Computed values

Crystal	Space group	Method	Remark	Result	observed
BeLiGe2P	P3m1	HSE06	-	theoretical E_g 0.78 eV	-
Ti2NdLiO6	Pbcm	HSE06	4f levels left out	theoretical min. direct gap 4.25 eV	-
NbPO5	P2/m	HSE06	-	theoretical E_g 3.19 eV	-
IrLi2Si	F-43m	r²SCAN	-	300 K resistivity of 8-nm-wide square nanowires calculated with the r²SCAN functional 20.1 μΩ-cm	-
Ge(NH2)2	C2/c	HSE06	-	theoretical min. direct gap 1.92 eV	-
Co2LiNaS4	P-3m1	r2SCANh	-	magnetic moment 0.00 μB/atom	-
TbZnAsO	P4/nmm	r²SCAN	4f moments left out	magnetic moment 0.00 μB/atom	-
Na3AlF6	R3	r2SCAN+rVV10	without LO-TO splitting	highest optical phonon frequency at Γ 590 cm⁻¹	Na3AlF6 (P21/c): highest zone-centre phonon 608 cm⁻¹ (powder, 295 K, ATR infrared)
InLi2	Cmcm	r²SCAN	-	density 3.83 g/cm³; ΔE vs. competing phases -12 meV/atom; E_coh 2.21 eV per atom; D(E_F) 0.24 per eV per atom	-
In2SrO4	Pnma	r²SCAN	-	formation enthalpy -2.24 eV per atom	-
PbI2	Fm-3m	HSE06	-	theoretical E_g 2.37 eV	PbI2 (P-3m1): band gap 2.34 eV (298 K)
Ru7As	P-6m2	r²SCAN	-	theoretical E_g 0.00 eV	-
La2CaGeCl4	R-3m	derived from G0W0 from r2SCAN	-	theoretical G₀W₀ quasiparticle band gap 0.70 eV	-
LaCs5Te8	I-4	HSE06	-	theoretical E_g 1.34 eV	-
OsCaBaH6	F-43m	GGA-PBE	-	atomic volume 12.8 A^3/atom	-
HgLi2Cl2	I4/mmm	r2SCAN+rVV10	-	magnetic moment 0.00 μB/atom	-
Au3Tl2Bi	P-6m2	GGA-PBE	-	magnetic moment 0.00 μB/atom	-
KSbP2S6	P21	r2SCAN+rVV10	-	density 2.83 g/cm³; ΔE vs. competing phases -28 meV/atom; E_coh 3.51 eV per atom	-
B2 PdY	-	r²SCAN	-	density 7.58 g/cm³; ΔE vs. competing phases 34 meV/atom; E_coh 5.00 eV per atom; D(E_F) 0.56 per eV per atom	-
Na2PtAsP	Cmcm	GGA-PBE	-	formation enthalpy -0.40 eV per atom	-
Zn2BiNaTe4	P-3m1	HSE06	-	theoretical min. direct gap 2.11 eV	-
rock-salt AgBr	-	HSE06	-	theoretical min. direct gap 3.87 eV	AgBr (phase not stated): smallest direct gap 4.44 eV (4.2 K, exciton peak plus binding energy, optical absorption)
ZnMgNF	P-6m2	r²SCAN	-	magnetic moment 0.00 μB/atom	-
Mg4ScPS4	P4/nmm	HSE06	-	magnetic moment 0.00 μB/atom	-